Calculated properties

Compound & Space group & System & Theory & Volume per atom [Å³/atom] & expt. \\
\hline
rock-salt CaO & Fm-3m & - & r²SCAN & 13.9 & volume 13.95 Å³/atom (298 K, diffraction) \\
Mg4Y6AlZn & P2/c & 2 + 2 superlattice & SevenNet-l3i5 (machine-learned potential) & 25.8 & - \\